compound & space group & case & theory & calculated E_g^dir [eV] & experimental value \\
\hline
Sn3SiGe2O12 & P2 & - & HSE06 hybrid DFT & 4.028 & - \\
GeSi & P-6m2 & -0.5% biaxial strain parallel to (10-10) & DFT (PBEsol) & 0.394 & - \\
H2TeO4 (metatelluric acid) & P2_12_12_1 & -2.25% biaxial strain parallel to (001) & PBE0@PBE & 4.393 & - \\
AgCl (silver chloride) & P6_3mc & - & PBE+D3(BJ) & 1.199 & AgCl (Fm-3m): smallest direct gap 5.1 eV (roughly, at an unstated temperature, from the absorption edge) \\
SrAl2SnO6 & R32 & - & DFT (PBEsol) & 0.702 & - \\
HfSSe & P3m1 & uniaxially strained by +1.5% along [1-100], zero transverse strain & GW (G0W0 from PBE) & 2.420 & - \\
alpha-gallium phosphate & - & - & DFT (PBE) & 4.523 & band gap 7.1 eV \\
Ge2Si3 & R3m & [11-20], [0001] shear strain component = +1.2% & GFN1-xTB (tight binding) & 0.969 & - \\
O8Si2TaY & I-4m2 & [001], [110] shear strain component = +1.5% & HSE06@PBE & 5.708 & - \\
YTaO4 (yttrium tantalate) & P-4m2 & at 12 GPa & r2SCAN meta-GGA & 3.332 & YTaO4 (C2/c) at ambient pressure: band gap 5.0 eV (transmittance) \\
Al2InSb3 & P3m1 & +1% [0001] uniaxial strain & HSE06@PBE & 1.290 & - \\
beta-copper(I) chloride & - & - & GW (G0W0 from PBE) & 1.673 & CuCl (F-43m): band gap 3.4 eV (0 K) \\
Cd3Zn3S5Se & Cm & -0.5% biaxial strain in the (001) plane & DFT (PBE) & 1.378 & - \\
BP & P63/mmc & - & GFN1-xTB (tight binding) & 0.367 & BP (F-43m): smallest direct gap 4.25 eV (film, photo- and electroreflectance) \\
LiGaBr4 (lithium tetrabromogallate) & Cmmm & - & PBE0 & 2.982 & - \\
4H-silicon carbide & - & +1.5% biaxial strain parallel to (0001) & GFN1-xTB (tight binding) & 3.136 & unstrained SiC (cubic, F-43m): smallest direct gap 6.0 eV (300 K) \\
Cl2HNaZn & Pmmm & - & HSE06@PBE & 4.654 & - \\
InAl2P3 & P3m1 & -3.6% biaxial strain in the (0001) plane & r2SCAN meta-GGA & 2.158 & - \\
O4PbSi & I-4 & - & HSE06@PBE & 3.946 & - \\
alpha-calcium hydride & - & - & LDA (VWN) & 3.484 & - \\
clinopyroxene magnesium metagermanate & - & - & PBE0@PBE & 5.425 & MgGeO3 (Pbca): optical gap 5.68 eV (polycrystal, 295 K, diffuse reflectance) \\
Mg3Te4Zn & Cmmm & -1.5% [001] uniaxial strain & DFT-LDA & 0.312 & - \\
Ba2LaNbO6 & Fm-3m & - & PBE0@PBE & 5.580 & - \\
InLa2LuO6 & R3 & - & HSE06@PBE & 5.560 & - \\
wurtzite BeTe & P63mc & -2.25% biaxial strain in the (0001) plane, other dimensions held & GW (G0W0 from PBEsol) & 4.010 & unstrained BeTe (F-43m): smallest direct gap 4.1 eV (298 K) \\
CdZn3S2Se2 & P3m1 & -2.4% biaxial strain in the (0001) plane & DFT-LDA & 0.358 & - \\
Sr2HfSnO6 & I4/m & -3% biaxial strain in the (001) plane & GLLB-SC & 7.575 & - \\
Cd2Cl3P3Zr2 & C2/m & uniaxially strained by +3% along [001], zero transverse strain & DFT-LDA & 0.641 & - \\
AlAs6Ga6Sb & Cm & +0.8% biaxial strain parallel to (001) & HSE06@PBE & 0.956 & - \\
GeSi7 & Pmm2 & - & HSE06 hybrid DFT & 1.291 & - \\
GaB5N6 & P-62m & -1.6% biaxial strain in the (11-20) plane & HSE06@PBE & 5.277 & - \\
Ruddlesden–Popper Li2O7SrTa2 & I4/mmm & -1.2% biaxial strain parallel to (001) & HSE03 & 3.930 & Li2O7SrTa2 (Cmcm): optical gap 3.9 eV (roughly, at an unstated temperature, by diffuse reflectance, on a powder) \\